crystal & symmetry & system & theory & valence band maximum below the vacuum level [eV] & expt. \\
\hline
Cu2SnS3 & Cc & (010) surface, 5.8 Å film & PBE+D3(BJ) & 4.9 & Cu2SnS3 (Cc): ionisation energy 5.18 eV (powder, photoemission yield spectroscopy) \\